Calculated properties

Formula & Symmetry & observed & Functional & Mean atomic volume [Å³ per atom] \\
\hline
Ti2N & R-3m & Ti2N (I41/amd): volume = 12.58 Å³/atom (diffraction) & r2SCAN & 12.5 \\
Rb2Zn(CO3)2 & C2/m & - & r2SCAN & 15.4 \\
Tl2AuBr5 & C2/m & - & r2SCAN+rVV10 & 31.1 \\
Ce3GaBr3 & Pm-3m & volume = 30.92 Å³/atom (293 K, diffraction) & r2SCAN+rVV10 & 31.5 \\
Ca8Al2Bi & Immm & - & r2SCAN & 32.1 \\
C6H6ClN3O2 & Pc & volume = 10.72 Å³/atom (293 K, diffraction) & r2SCAN+rVV10 & 9.9 \\
TaGa2 & Cmcm & - & r2SCAN & 16.0 \\
LiCu3HfS4 & P-43m & - & r2SCAN & 19.3 \\
LaYNb & P4/nmm & - & r2SCAN & 29.1 \\
Ag3Au2In & C2/c & - & r2SCAN & 18.2 \\
Zn3Rh3O8 & R-3m & - & r2SCAN & 10.9 \\
V5NiRh4 & Pmmm & - & r2SCAN & 13.2 \\